DFT results

- PdNi (R3̄m), Co_Ni defect, on 1 of 16 sublattice sites: DFT-PBEsol mean density of states in a window of roughly ±0.4 eV centred on EF 1.441 states/eV per atom, electron spin polarization in an energy window around EF -61.12 %, cell spin magnetic moment 18.11 Bohr magnetons, largest on-site spin moment 2.003 Bohr magnetons
- KCd₄P₃ (R3̄m), neutral P_Cd defect (3-fold site), 32-atom supercell at -3% (0001) epitaxial strain: DFT-PBEsol (remark: doubtful: the moment doesn't fit the electron count, so bands are partly filled on this k-mesh) cell spin magnetic moment 0.633 Bohr magnetons, largest on-site spin moment 0.098 Bohr magnetons
- (101̄1) alpha-Al₂O₃ surface (R3̄c), 9.9 Å thick film: DFT-PBE ionization energy 7.09 eV
- Sr2HfSnO6 (I4/m): DFT-PBEsol (remark: doubtful: it includes the strain energy of another functional's geometry) formation energy -2.95 eV atom⁻¹
- (101̄0) LaPtIn surface (P6̄2m), 6.6 Å thick film: DFT-r2SCAN E_vac − EF 2.64 eV
- Hf4N3 (I4/mmm): DFT-PBEsol cell volume per atom 12.9 Å³ per atom
- Sc₂InGaO₆ (R3), neutral V_Sc defect (site 2 of 2), 40-atom supercell, elemental reference states: DFT-PBEsol formation enthalpy 13.49 eV
- Pt₃NiGe₂Si₂ (Pm): DFT-r2SCAN mean density of states in a window of roughly ±0.4 eV centred on EF 0.271 states/eV per atom
- rhombohedral GaF₃, neutral Gaᵢ defect, supercell size: 32 atoms, chemical potential limit: F-rich: DFT-PBE (remark: doubtful: it includes the strain energy of another functional's geometry) formation enthalpy 14.39 eV
- (010) Ti₃CN₂ surface (Cmmm), 6.4 Å thick film: rev-vdW-DF2 (remark: doubtful: it includes the strain energy of another functional's geometry) surface formation energy 1.83 J/m2
- Hf₂ZrTiN₄Br₄ (Fmm2), two-dimensional crystal, 1L: PBE+D3(BJ) (remark: doubtful) CBM depth below vacuum 4.96 eV
- InGaAl2O6 (R3): RPBE cell volume per atom 10.4 Å³ per atom
- K₈SnSi₃O₁₂ (Pm): SevenNet-0+D3(BJ) (machine-learned potential) formation energy -2.19 eV atom⁻¹
- Al4P3As (I212121): GFN1-xTB (tight binding) cell volume per atom 21.4 Å³ per atom
- (112̄0) LiInAsCl surface (R3m), 4.2 Å thick film: PBE+D4 (remark: doubtful: it includes the strain energy of another functional's geometry) surface formation energy 0.42 J/m2
- orthorhombic MoGe₂: PET-OMAD-S (machine-learned potential) formation energy -0.25 eV atom⁻¹
- ordered Ta₀.₅Nb₀.₅C (P6̄m2), W_Ta defect, on 1 of 8 sublattice sites: PW91 mean density of states in a window of roughly ±0.4 eV centred on EF 0.398 states/eV per atom
- La₂AlGaO₆ (C2/m): DFT-PBE electron effective mass m* 0.66 m_0
- YScN2, (110) film, about 10 Å thick ({100} on the underlying cubic axes): DFT-HSE06 CBM depth below vacuum 2.57 eV
- ordered Cd₀.₂Zn₀.₈Se (R3m): PET-OMat-S (machine-learned potential) cell volume per atom 24.8 Å³ per atom
- Cs₂PbSnI₅Cl (Pmmm): TPSS calculated band-gap energy 1.12 eV
- WTe₂, two-dimensional crystal: revPBE E_vac − EF 4.37 eV
- Zn₄SnSiO₈ (F4̄3m), neutral V_Zn defect, supercell size: 28 atoms: DFT-r2SCAN cell spin magnetic moment 2 Bohr magnetons, largest on-site spin moment 0.142 Bohr magnetons
- (010) α-PbF₂ surface (Pnma), 5.8 Å thick film: HSE06@PBE calculated minimum vertical band gap 5.668 eV; vs lab value: bulk PbF2 (Fm-3m): band gap 5.84 eV (298 K, reflectance)